SiSSe (#156) by PBE+D3(BJ) → elastic constant C33 37.27 GPa, elastic constant C44 12.22 GPa
full-Heusler Ni₂FeSi by DFT (r2SCAN) → density of states within about 0.2 eV of the Fermi level 0.543 states/eV per atom, mean Fermi velocity 4.675 10⁵ m/s, spin polarisation near the Fermi level -28.77 %, largest spin moment on one atom 3.013 μB
Mg₃PAs (#25), +1.5% (010) biaxial strain by HSEsol → theoretical band gap 1.94 eV
Ag₅CuSn₂ (#6), [001] axis strained uniaxially by -2.4% by DFT (PBE) → longest distance from Ag to its first shell of neighbours 3.103 Å, mean transverse strain 0.862 %
In3GaN3As (P3m1), +1.5% shear strain between [0001] and [11-20] by PET-OMAD-S (machine-learned potential) (remark: without LO-TO splitting) → top optical phonon 552 cm-1
ordered Ga₀.₅Al₀.₅N (#156) by DFT (PBEsol) → lowest optical phonon at the zone centre (negative if imaginary) 181.4 cm⁻¹, mean electronic relative permittivity 5.127, long-wavelength refractive index (mean over directions) 2.264, birefringence (extraordinary less ordinary index) 0.038; vs expt.: Ga0.5Al0.5N (alloy, P63mc): electronic permittivity = 4.4 (film, in the basal plane, infrared ellipsometry)
LuScO₂Cl₂ (#99) by SevenNet-l3i5+D3(BJ) (machine-learned potential) (remark: doubtful: it relaxed to a cell whose proportions differ from the given one's by over 8%; without LO-TO splitting) → top optical phonon 562 cm-1
SnNbS₂Se₂ (#156) by optB88-vdW → bulk modulus 37 GPa
La2HgSnO6 (R-3) by DFT (PBE) → density 7.418 g/cm³, mean distance to the nearest neighbour 2.180 Å, lattice constant a 6.094 Å, lattice constant c 14.47 Å, mean distance from the Hg site to its 6 nearest neighbours 2.423 Å
HfSnO₄ (#115) by SevenNet-l3i5 (machine-learned potential) → volume 11.7 Å³/atom
Zr₃MoN₄ (#65), under 6 GPa by DFT (PBEsol) → lattice constant a 6.254 Å, lattice constant b 8.913 Å, lattice constant c 3.172 Å, density 7.996 g/cm³, mean distance to the nearest neighbour 2.221 Å, shortest distance from Zr to its first shell of neighbours 2.213 Å
ordered AlSb₀.₂₅P₀.₂₅As₀.₅ (#6) by HSE06@PBE → theoretical band gap 1.23 eV
tetragonal ZrO₂ by vdW-DF-cx → theoretical smallest direct gap 4.010 eV; vs expt.: ZrO2 (tetragonal, P42/nmc): smallest direct gap = 5.87 eV (film, nanostructure, 5 nm layers in Al2O3 nanolaminate, Al2O3 absorption subtracted, optical transmission and reflection)
cubic perovskite BaZrO₃, +0.8% (110) biaxial strain by DFT (PBE) (remark: doubtful) → static permittivity 93.1; vs expt.: unstrained BaZrO3 (Pm-3m): static permittivity = 43 (ceramic, at 1 MHz)
Sc2H3P3O9 (P63/m), -1.5% biaxial strain in the (0001) plane by DFT (r2SCAN) → volume 13.5 Å³/atom; vs expt.: unstrained Sc2H3P3O9 (P63/m): volume = 13.52 Å³/atom (293 K, diffraction)
Hf₈C₅ (#166), +1% (0001) biaxial strain by DFT (LDA) → density of states within about 0.4 eV of the Fermi level 0.420 states/eV per atom
VNbO₄ (#119), [001] axis strained uniaxially by -0.75% by PET-OMat-S (machine-learned potential) → volume 12.9 Å³/atom
Hf₂CN (#12) by vdW-DF-cx (remark: doubtful: it includes the strain energy of another functional's geometry) → energy of formation -1.60 eV/atom
Lu₂MnGeTe₅ (#156), with the lattice vectors of Sc₂MnGeTe₅ by rev-vdW-DF2 → largest spin moment on one atom 4.118 μB
Co₂Ni₅ (#71), ε = +2% along [100], all other strain components zero by DFT (PBEsol) → mean distance to the nearest neighbour 2.439 Å, shortest distance from Ni to its first shell of neighbours 2.428 Å, longest distance from Ni to its first shell of neighbours 2.490 Å
AlB₂As₃ (#156) by r2SCAN+rVV10 → theoretical band gap 0.00 eV
Hg11Ga4P4Cl16 (C2/m), +2% uniaxial strain along [001] by DFT (LDA) → lattice constant a 12.47 Å, lattice constant b 6.993 Å, lattice constant c 22.18 Å, density 5.494 g/cm³, mean distance to the nearest neighbour 2.262 Å, shortest distance from Ga to its first shell of neighbours 2.134 Å; vs expt.: Hg11Ga4P4Cl16 (C2/m): a = 12.762, b = 7.353, c = 22.04 Å (293 K, X-ray diffraction, on the paper's own axes)
1T-TiSe₂, under 4 GPa by PBE+D3(BJ) → density of states within about 0.2 eV of the Fermi level 0.318 states/eV per atom, mean Fermi velocity 4.655 10⁵ m/s
Hf₂GeO₆ (#139) by SevenNet-0 (machine-learned potential) → volume 10.5 Å³/atom
FePtCo6 (P4/mmm) by MACE-MPA-0 (machine-learned potential) → shear modulus (Hill average) 90.98 GPa, Young's modulus (Hill average) 235.2 GPa, elastic constant C11 264.8 GPa, elastic constant C12 150.4 GPa, elastic constant C13 153.0 GPa, elastic constant C33 256.7 GPa
BiAlPAs (#160) by PET-OMat-S (machine-learned potential) → energy of formation -0.09 eV/atom
Rh₆PbGe (#187) by WC → density of states within about 0.2 eV of the Fermi level 0.845 states/eV per atom
Cu by EAM (force field) → volume 11.8 Å³/atom; vs expt.: volume = 11.50 Å³/atom (diffraction)
BiSbS₃, free-standing 2D crystal, +1.5% in-plane uniaxial strain perpendicular to the shortest lattice vector by DFT (r2SCAN) → theoretical smallest direct gap 1.440 eV
V₆GaGe (#200), ε_biax = +2% in the (001) plane, all other strains zero by DFT (PBEsol) → theoretical band gap 0.00 eV
PdSi₂ (#140) by WC → volume 14.9 Å³/atom
Ti₇PdSi₈ (#6) by DFT (r2SCAN) → theoretical band gap 0.00 eV